When LaCoNiAs₂ [F222] is calculated with PBEsol, the density of states within about 0.4 eV of the Fermi level is 0.835 states/eV per atom, the spin polarisation near the Fermi level is -23.95 % and the largest spin moment on one atom is 0.524 μB.

When GaSb [Pa-3] is calculated with r2SCAN+SOC, the density of states within about 0.4 eV of the Fermi level is 0.139 states/eV per atom.

When Zr₄VWN₆ [C2/m] is calculated with HISS (remark: not the ground state), the density of states within about 0.4 eV of the Fermi level is 0.075 states/eV per atom, the spin polarisation near the Fermi level is -10.88 % and the largest spin moment on one atom is 2.258 μB.

When AuAsS [Pnma] (on the lattice of CuAsS) is calculated with PBEsol, the density of states within about 0.4 eV of the Fermi level is 0.211 states/eV per atom.

We ran optPBE-vdW on ZrTe3 [P21/m] and found that its density of states within about 0.4 eV of the Fermi level is 0.339 states/eV per atom.

We ran rev-vdW-DF2 on Zr2TaRu6Zn3 [Cmmm] and found that its density of states within about 0.4 eV of the Fermi level is 0.831 states/eV per atom.

Experimentally, MgV2O4 (Fd-3m) has an ordered moment of 0.47 μB (for V, the component along c, at a low temperature, by neutron diffraction, on a single crystal). We ran r2SCAN+D3(BJ)-ATM on magnesiocoulsonite (MgV₂O₄) ((001) in-plane biaxial strain of +1%) (remark: not the ground state) and found that its density of states within about 0.4 eV of the Fermi level is 0.470 states/eV per atom, its spin polarisation near the Fermi level is 99.61 %, its largest spin moment on one atom is 1.642 μB, its energy relative to the unstrained cell is 0.022 meV/atom and its mean in-plane stress, positive in tension is -0.209 GPa.

When Sc₄Mo₄Sn₃Ge [I4mm] is calculated with AM05, the density of states within about 0.4 eV of the Fermi level is 0.784 states/eV per atom.

When Ruddlesden-Popper Sr₃Fe₂O₆ (sheared by +3% between the [001] and [110] axes) is calculated with WC (remark: not the ground state), the density of states within about 0.4 eV of the Fermi level is 0.372 states/eV per atom, the spin polarisation near the Fermi level is -70.04 % and the largest spin moment on one atom is 3.539 μB.

We ran HSEsol on CVMo [P2/m] and found that its density of states within about 0.4 eV of the Fermi level is 0.378 states/eV per atom, its highest zone-centre vibration of the computed cell is 780.9 cm⁻¹ and its energy of mixing from CV2 and CMo2 in the P-3m1 structure is -17.82 meV/atom.

We ran HSE06 on Rh4IrPtCu6 [Cm] and found that its density of states within about 0.4 eV of the Fermi level is 0.638 states/eV per atom.

When HgPb₃Sn₂Te₆ [C2/m] is calculated with SCAN+rVV10, the density of states within about 0.4 eV of the Fermi level is 0.283 states/eV per atom.

We ran AM05 on ScTiZr₆Cu₄ [I4mm] and found that its density of states within about 0.4 eV of the Fermi level is 0.770 states/eV per atom.

We ran LDA on WC-type MoN [P-6m2] and found that its density of states within about 0.4 eV of the Fermi level is 0.521 states/eV per atom.

When Ir₄CuPd₅ [P2/m] is calculated with PBEsol, the density of states within about 0.4 eV of the Fermi level is 1.093 states/eV per atom, the shear modulus (Hill average) is 112.9 GPa, the Young's modulus (Hill average) is 295.9 GPa, the highest zone-centre vibration of the computed cell is 250.9 cm⁻¹, the energy of mixing from Ir2Pd3 and Ir2Cu3 in the R-3m structure is -18.34 meV/atom and the Poisson's ratio (Hill average) is 0.310.

When WTiSn₂S₈ [C2/m] is calculated with LDA, the density of states within about 0.4 eV of the Fermi level is 0.433 states/eV per atom.

When FePtNi₄ [P2/m] is calculated with r2SCAN, the density of states within about 0.4 eV of the Fermi level is 0.803 states/eV per atom, the spin polarisation near the Fermi level is -65.37 %, the highest zone-centre vibration of the computed cell is 273.9 cm⁻¹ and the largest spin moment on one atom is 3.292 μB.

We ran PBEsol on Sr₄MgZnAl₂In₄ [P1] and found that its density of states within about 0.4 eV of the Fermi level is 0.428 states/eV per atom, its shear modulus (Hill average) is 27.12 GPa, its Young's modulus (Hill average) is 66.57 GPa, its highest zone-centre vibration of the computed cell is 244.2 cm⁻¹, its energy of mixing from Sr2MgAlIn2 and Sr2ZnAlIn2 in the Cm structure is 2.989 meV/atom and its Poisson's ratio (Hill average) is 0.227.

We ran PBEsol on W₃Nb₂MoRu₃Ni₃ [P-1] (remark: doubtful: the average over energy may be far from the value at the Fermi level itself, and can even change the other way) and found that its density of states within about 0.4 eV of the Fermi level is 0.690 states/eV per atom.

When AuSn₂Bi [C2/m] is calculated with HISS, the density of states within about 0.4 eV of the Fermi level is 0.421 states/eV per atom.

We ran HSE06 on NbSi₅C₆ [P3m1] and found that its density of states within about 0.4 eV of the Fermi level is 0.145 states/eV per atom.

When ScTi5Ru2Al4 [I4mm] is calculated with PBEsol, the density of states within about 0.4 eV of the Fermi level is 0.906 states/eV per atom, the shear modulus (Hill average) is 45.17 GPa, the Young's modulus (Hill average) is 121.8 GPa, the highest zone-centre vibration of the computed cell is 347.0 cm⁻¹, the energy of mixing from Sc3RuAl2 and Ti3RuAl2 in the P4/mmm structure is 17.55 meV/atom and the Poisson's ratio (Hill average) is 0.349.

When Mn₆ZnGaSn₄ [P6/mmm] is calculated with optB86b-vdW, the density of states within about 0.4 eV of the Fermi level is 0.957 states/eV per atom, the spin polarisation near the Fermi level is -6.54 % and the largest spin moment on one atom is 2.337 μB.

When TiWSi₂O₈ [Imm2] is calculated with rVV10, the density of states within about 0.4 eV of the Fermi level is 0.320 states/eV per atom, the spin polarisation near the Fermi level is 27.96 % and the largest spin moment on one atom is 0.477 μB.